Calculated properties

tetragonal lanthanum orthoarsenate [I4₁/amd], at 16 GPa by DFT-LDA => static relative permittivity 9.8
Al2NP [P-6m2] by PBE+D3(BJ) (remark: without LO-TO splitting) => highest Γ-point phonon frequency 742 1/cm
monoclinic Ni₂Pd₂GeSi₃ [Pm] by LAK => theoretical electronic band gap 0.00 eV
tetragonal Co₂Cu [I4/mcm] by vdW-DF-C09 => density of electronic states g(E) within roughly 0.2 eV on either side of the Fermi level 1.121 states/eV per atom, spin polarization P close to the Fermi level -70.50 %, largest on-site spin moment 1.585 μ_B
hexagonal Li₇Mg [P6̄m2], +2.4% (0001) biaxial strain, out-of-plane dimension fixed by DFT (PBEsol) (remark: doubtful: the k-mesh, or the interpolation on it, may be too coarse) => average nearest-neighbor distance 3.089 Å, shortest Li nearest-neighbour distance 3.087 Å, longest Li bond length in the first coordination shell 3.131 Å
tetragonal GdCo₂Si₂ [I4/mmm], ε = +2.4% along [001], all other strain components zero by MACE-MPA-0 (machine-learned potential) => ΔE vs. the undeformed cell 5.012 meV/atom, tension-positive uniaxial stress 4.446 GPa
spinel GeFe₂O₄, magnetic moments reversed on every other (001) plane by DFT (PBEsol) => largest on-site spin moment 3.512 μ_B, E − E_FM (reference started ferromagnetic) 162.2 meV per Fe atom; vs measured: GeFe2O4 (Fd-3m): ordered moment = 3 μB (for Fe, give or take 0.1, in a non-coplanar order with six propagation vectors, by neutron diffraction, on a single crystal)
hexagonal TiSnS₄ [P6̄m2] by rev-vdW-DF2 => heat of formation -0.73 eV per atom
tetragonal Fe₅Co₂Ni₃ [P4/mmm] by MACE-MPA-0 (machine-learned potential) => bulk modulus B_0 156 GPa
tetragonal cobalt distannide [I4/mcm] by DFT (PBE) => density of electronic states g(E) within roughly 0.2 eV on either side of the Fermi level 0.544 states/eV per atom
rhombohedral cobaltous carbonate [R3̄c] by DFT (PBE) => total magnetic moment per atom 0.00 μB per atom
rhombohedral bismuth manganese trioxide [R3m] by rev-vdW-DF2 => heat of formation -1.58 eV per atom
cubic perovskite calcium zirconium trioxide, Cmmm symmetry prior to relaxation by MACE-MPA-0+D3(BJ) (machine-learned potential) => V/N 14.2 Å³ per atom; vs measured: volume = 12.99 Å³/atom (diffraction)
tetragonal Mn₂FeCo [P4/mmm], ε_[001] = -2%, uniaxial by SCAN => total magnetic moment per atom 1.79 μB per atom
orthorhombic TaWN₂ [Pmm2] by DFT (PBE) => lowest Γ-point phonon frequency excluding acoustic modes (imaginary reported as negative) 133.5 1/cm
cubic RuSi₂ [Fm3̄m], lattice fixed to that of CoSi₂ by DFT (PBE) => density of electronic states g(E) within roughly 0.2 eV on either side of the Fermi level 0.595 states/eV per atom, mean Fermi velocity ⟨v_F⟩ 6.584 10⁵ m/s
orthorhombic LaMnSi₂ [Cmcm], biaxial ε_∥ = +3.6%, (100) plane by DFT (PBE) => V/N 19.3 Å³ per atom; vs measured: unstrained LaMnSi2 (Cmcm): volume = 18.86 Å³/atom (293 K, diffraction)
Hf4Nb [P-3m1], at 1 GPa by DFT-LDA => V/N 20.1 Å³ per atom
B1 zirconium(III) nitride, +4.5% (110) biaxial strain, out-of-plane dimension fixed by DFT (PBEsol) => average nearest-neighbor distance 2.328 Å, shortest N nearest-neighbour distance 2.328 Å, longest N bond length in the first coordination shell 2.378 Å
PtMoSe2Te2 [P3m1] by DFT (r2SCAN) => density of electronic states g(E) within roughly 0.2 eV on either side of the Fermi level 0.435 states/eV per atom
tetragonal Ba₃SnTi₂O₉ [P4/mmm], at 8 GPa by WC => theoretical electronic band gap 1.85 eV
cubic calcium hafnium oxide [Pm3̄m], lattice fixed to that of CaTiO₃ by rev-vdW-DF2 => hole conductivity effective mass (directional harmonic mean) 1.094 m0
stishovite (silicon(IV) oxide) by DFT-LDA => ρ 4.308 g/cm³, average nearest-neighbor distance 1.760 Å, cell parameter a 4.163 Å, unit-cell parameter c 2.673 Å, mean Si-site bond distance (CN = 6) 1.773 Å; vs measured: density = 4.3 g/cm³ (stishovite, approximate), a = 4.173, c = 2.672 Å (stishovite, quenched from high pressure, X-ray diffraction)
cubic Sc₃BSn [Pm3̄m], ε_[111] = +2%, uniaxial by PET-OMat-S (machine-learned potential) => V/N 20.4 Å³ per atom; vs measured: unstrained Sc3BSn (Pm-3m): volume = 19.10 Å³/atom (diffraction)
monoclinic ordered Hf₀.₅Zr₀.₅N [Cm] by WC (remark: doubtful: it includes the strain energy of another functional's geometry) => heat of formation -1.93 eV per atom
tetragonal YScInN₃ [I4mm], biaxial ε_∥ = -1%, (100) plane by HSE03 => theoretical minimum direct energy gap 1.481 eV
monoclinic BiSbSe₃ [Cm], at 1.5 GPa by PET-OMat-S+D3(BJ) (machine-learned potential) => V/N 25.8 Å³ per atom
Sc3AlN4 [P-43m] by DFT (r2SCAN) => theoretical electronic band gap 2.90 eV
Sr2Ti2As2OF2 [I4/mmm] by DFT (PBEsol) => density of electronic states g(E) within roughly 0.2 eV on either side of the Fermi level 0.412 states/eV per atom
tetragonal AgSbF₂Br₂ [P4mm], biaxial ε_∥ = -0.5%, (001) plane by DFT-LDA (remark: doubtful: it relaxed to a cell whose proportions differ from the given one's by over 8%) => V/N 18.1 Å³ per atom
6H-SiC [P63mc] by GW (G₀W₀@PBE) => theoretical electronic band gap 2.87 eV; vs measured: band gap = 3.0 eV (6H, 298 K)
cubic Ba₂RuTaO₆ [Fm3̄m] by DFT (PBEsol) => density of electronic states g(E) within roughly 0.2 eV on either side of the Fermi level 0.351 states/eV per atom, spin polarization P close to the Fermi level -74.38 %, polycrystalline shear modulus in the Voigt-Reuss-Hill approximation 96.60 GPa, VRH Young's modulus 247.4 GPa, largest on-site spin moment 0.573 μ_B, Voigt-Reuss-Hill Poisson ratio ν_VRH 0.281